Calculations on a 2D slab of Sb2Te3 (+1.6% uniaxial strain along the shortest lattice vector, other dimensions fixed) with HSE06@PBE yield an electron affinity of 4.30 eV.

With PBE, we obtain for ZrHfO4 (P21212) an electron effective mass of 1.40 electron masses.

With PBEsol, we obtain for CaZn5 (P6/mmm) a formation energy of -0.23 eV per atom. Experiment gives it a formation enthalpy of -138.1 kJ/mol, or -0.2386 eV/atom (ξ).

Calculations on InP (P-6m2) with r2SCAN (remark: doubtful: it includes the strain energy of another functional's geometry) yield an energy relative to the zinc blende structure of 484.3 meV/atom.

Calculations on Nb2TaMoP4 (P-6m2) with MACE-MPA-0 (machine-learned potential) yield a bulk modulus of 209 GPa.

With RPBE, we obtain for Cd4Zn4Te7Se (P3m1) an electron effective mass of 0.09 electron masses.

With PBE+D3(BJ), we obtain for MgMnPCl (R3m) (remark: not the ground state) a density of states within about 0.2 eV of the Fermi level of 0.603 states/eV per atom, a mean Fermi velocity of 2.042 10⁵ m/s, a spin polarisation near the Fermi level of -64.08 % and a largest spin moment on one atom of 3.849 μB.

With PBEsol, we obtain for gamma-Si3N4 (Fd-3m) a static dielectric constant of 12.4. As measured, Si3N4 (amorphous) has a static permittivity of 7.5.

Calculations on SrFBr (P63/mmc) with SevenNet-l3i5 (machine-learned potential) yield a formation energy of -3.09 eV per atom.

Calculations on Na2Be3S4 (P-6m2) (+2.4% (0001) biaxial strain, out-of-plane dimension fixed) with PBEsol (remark: doubtful) yield a hole mass (harmonic mean over directions) of 0.781 m_e.

Calculations on GeSiO4 (P-421m) with PBE (remark: without LO-TO splitting) yield a highest zone-center phonon of 847 cm⁻¹.

With PBE+D3(BJ), we obtain for CdSn5O6 (Pmm2) (biaxially strained by -1.5% in the (001) plane) (remark: doubtful) a density of states within about 0.4 eV of the Fermi level of 0.130 states/eV per atom.

Calculations on ScInN2 (R-3m) (biaxially strained by +1% in the (10-10) plane) with r2SCAN yield a computed band gap of 2.22 eV.

Calculations on HfTe2 (Fd-3m) with PET-OMAD-S (machine-learned potential) yield a volume of 29.4 Å³ per atom.

Calculations on a 2D slab of CdTiCl6 (in-plane ε_xx = ε_yy = +2.4%) with HSE06 yield a computed smallest direct gap of 3.396 eV.

Calculations on calcite CaCO3 with PBEsol yield an electron effective mass of 1.79 electron masses.

Calculations on SnZrO3 (R3m) (+1% (0001) biaxial strain, out-of-plane dimension fixed) with PBEsol yield a computed smallest direct gap of 2.680 eV.

With r2SCAN, we obtain for Pd3Cu3Sn2 (R-3m) (P = 4 GPa) a volume of 14.7 Å³ per atom.

Calculations on Hf3Ti3AuAl2 (Amm2) with PBEsol yield a density of 9.307 g/cm³, a mean distance to the nearest neighbour of 2.753 Å, a lattice constant a of 3.214 Å, a lattice constant b of 13.35 Å, a lattice constant c of 7.732 Å and a mean distance from the Au site to its 11 nearest neighbours of 2.889 Å.

Calculations on a sheet of Bi2Se3 with PBEsol yield an electron affinity of 5.11 eV.

With r2SCAN, we obtain for Ge2N2O (Cmc21) a hole mass (harmonic mean over directions) of 1.395 m_e.

Calculations on Ca2PbSnO6 (I4/m) with PBEsol yield a volume of 13.3 Å³ per atom.

Calculations on Mg5Al (P2/m) with PBEsol yield a formation energy of 0.02 eV per atom.

With PBEsol, we obtain for BaAu5 (P6/mmm) a volume of 21.3 Å³ per atom. In experiments on it, the volume is 21.23 Å³/atom (diffraction).

With MACE-MPA-0 (machine-learned potential), we obtain for Co5PdNi (Cm) a shear modulus (Hill average) of 96.57 GPa, a Young's modulus (Hill average) of 248.3 GPa, a Poisson's ratio (Hill average) of 0.286, a longitudinal speed of sound in a polycrystal of 5.874 km/s, a transverse speed of sound in a polycrystal of 3.218 km/s and an elastic Debye temperature of 470.6 K.

With PET-OMat-S (machine-learned potential), we obtain for TaNbRu6 (P4/mmm) a formation energy of -0.14 eV per atom.

With PET-OMAD-S (machine-learned potential), we obtain for Ga6AlSb2As5 (Cm) a shear modulus (Hill average) of 34.10 GPa, a Young's modulus (Hill average) of 85.60 GPa, a Poisson's ratio (Hill average) of 0.255, a Vickers hardness (empirical estimate) of 5.149 GPa, a longitudinal speed of sound in a polycrystal of 4.470 km/s and a transverse speed of sound in a polycrystal of 2.563 km/s.

With PBEsol, we obtain for Nb (Im-3m) an elastic constant C44 of 18.49 GPa. When it is measured, the C44 is 28.4 GPa (single crystal, 298 K).

Calculations on Pb2ZrTaO6 (P4/mmm) (P = 12 GPa) with PBEsol yield a density of states within about 0.2 eV of the Fermi level of 0.409 states/eV per atom.

Calculations on SiO2 (I-4m2) (biaxially strained by +1.5% in the (100) plane) with PET-OMat-S+D3(BJ) (machine-learned potential) yield an energy relative to the unstrained cell of 3.515 meV/atom and a mean in-plane stress, positive in tension of 1.762 GPa.

With MACE-MPA-0 (machine-learned potential), we obtain for RuSe2 (Pa-3) a volume of 18.2 Å³ per atom. Experiment gives RuSe2 (Pa-3) a volume of 17.42 Å³/atom (diffraction).

Calculations on GaAlAs2 (Cm) (+1.6% biaxial strain in the (100) plane, other dimensions held) with HSE06@PBE yield a computed band gap of 1.49 eV.